First-principles data

Crystal  Symmetry  System  measured  Functional  Remark  Calculated Eg [eV]
monoclinic WMo3S8  #8  +2% uniaxial deformation along [010]  -  GFN1-xTB (tight binding)  doubtful: it relaxed to a cell whose proportions differ from the given one's by over 8%  1.1
cubic RbAlO2  #227  under biaxial strain of +2.4% in the (001) plane  -  HSE06@PBE  -  5.0
orthorhombic Pb3ZrTi2O9  #65  -  -  PBEsol+U  -  2.4
SnWO5  Pm  -  -  GLLB-SC  -  2.0
WS2  -  2D sheet  -  LDA  -  1.9
Ba8As4OH2  I4/mmm  +1% uniaxial strain along [001]  -  HSE06+D3(BJ)  -  1.2
monoclinic GeSiO4  #5  under biaxial strain of -1.2% in the (001) plane  -  PBE  -  4.2
MnTe2  Pa-3  -  -  HSE06  -  0.0
rock-salt PbSe  -  -  band gap 0.28 eV (cubic, direct)  GW (G0W0 from PBE)  -  0.7
trigonal AlB5N4P2  #156  -  -  rVV10  -  0.5
hexagonal MoAl5  #182  -2% uniaxial deformation along [0001]  -  vdW-DF-C09  -  0.0
Bi2SSeTe  -  2D sheet, strained +1.5% along both in-plane axes  -  PBEsol  -  1.1
wurtzite CdS  -  shear strain of +6.75% between the [0001] and [1-100] directions  unstrained CdS (wurtzite, P63mc): band gap 2.42 eV (at Γ)  HSE06@PBE  -  2.0
gamma-Si3N4  Fd-3m  +1% biaxial strain in the (001) plane, other dimensions held  unstrained Si3N4 (cubic spinel, Fd-3m): band gap 4.8 eV (powder, soft X-ray absorption and emission spectroscopy)  PBEsol  -  3.0
Bi-IV  -  shear strain of +5.4% between the [010] and [100] directions  Bi (phase not stated): band gap 0.8 eV (monolayer, planar honeycomb bonded to SiC(0001), topologically nontrivial gap)  PBE  -  0.0
trigonal SnO2  #154  -  SnO2 (rutile, P42/mnm): band gap 3.5 eV  HSE06  -  3.3